DFT results

| Compound | Space group | System | Theory | Result | experiment |
|---|---|---|---|---|---|
| SrGaSiH | P3m1, No. 156 | cell parameters taken from BaGaSiH | GW (G0W0 from LDA) | calculated minimum direct band gap 1.213 eV | - |
| hcp Mg | - | pressure: 6 GPa | DFT-PBEsol | resistivity–mean free path product in the basal plane 9.839 10⁻¹⁶ Ω m²; ρ × λ parallel to the c axis 9.049 10⁻¹⁶ Ω m² | - |
| wurtzite CdS | P63mc, No. 186 | pressure: 4.5 GPa | DFT-PBEsol | V/N 23 Å3/atom | CdS (P63mc) at ambient pressure: volume = 25.12 Å³/atom (diffraction) |
| BaSr3Cl8 | Pm-3m, No. 221 | - | DFT-PBE | V/N 31 Å3/atom | - |